Simulation summary

1. TlScS2 (P6_3/mmc): hybrid DFT (HSE06) bulk modulus in HSE06 54 GPa, shear modulus in HSE06 30 GPa, Young's modulus in HSE06 77 GPa
2. TlAgSe (Pnma): hybrid DFT (HSE06) bulk modulus in HSE06 39 GPa, shear modulus in HSE06 13 GPa, Young's modulus in HSE06 34 GPa
3. Co5Al3O12 (Pc): hybrid DFT (HSE06) bulk modulus in HSE06 274 GPa, shear modulus in HSE06 174 GPa, Young's modulus in HSE06 431 GPa
4. RbCuO2 (Cmcm): hybrid DFT (HSE06) bulk modulus in HSE06 36 GPa, shear modulus in HSE06 17 GPa, Young's modulus in HSE06 43 GPa
5. calcite-type AlBO3 (R-3c): hybrid DFT (HSE06) bulk modulus in HSE06 225 GPa, shear modulus in HSE06 151 GPa, Young's modulus in HSE06 369 GPa [observed: bulk modulus = 207.2 GPa (synchrotron powder XRD in a diamond anvil cell at room temperature)]